Simulation summary

DFT-PBEsol run on ZnHf₄Mg (space group P4/mmm, #123) finished: cell volume per atom = 20.5 Å^3/atom
DFT-PBEsol run on ErPd2Sn (space group Fm-3m) finished: cell volume per atom = 18.6 Å^3/atom; vs lab value: volume 18.67 Å³/atom (diffraction)
PET-OMAD-S (machine-learned potential) run on MoNb (space group Pm3̄m, #221) finished: cell volume per atom = 16.3 Å^3/atom
optB88-vdW run on Al₅AsTe₂Se₂ (space group Immm, #71) finished: cell volume per atom = 22.4 Å^3/atom
PET-OMat-S (machine-learned potential) run on AuCu3-type In₃Tm finished: cell volume per atom = 24.8 Å^3/atom; vs lab value: volume 23.72 Å³/atom (diffraction)
PET-OMAD-S (machine-learned potential) run on Nb4ZnSi (space group P4/mcc) finished: cell volume per atom = 16.1 Å^3/atom
DFT-PBEsol run on ScPO₃ (space group R3m, #160) finished: cell volume per atom = 14.1 Å^3/atom
DFT-PBEsol run on PdHfAs (space group P6̄2m, #189) finished: cell volume per atom = 16.6 Å^3/atom
DFT-PBEsol run on AuPt₃Sb₈ (space group R3̄, #148) finished: cell volume per atom = 23.0 Å^3/atom
DFT-r2SCAN run on InLaTlRbO₄ (space group P2/m, #10) finished: cell volume per atom = 17.5 Å^3/atom
DFT-HSE06 run on La7YHf6 (space group Amm2) finished: cell volume per atom = 30.4 Å^3/atom
BEEF-vdW run on In₂CoZr₆ (space group P6̄2m, #189) finished: cell volume per atom = 21.7 Å^3/atom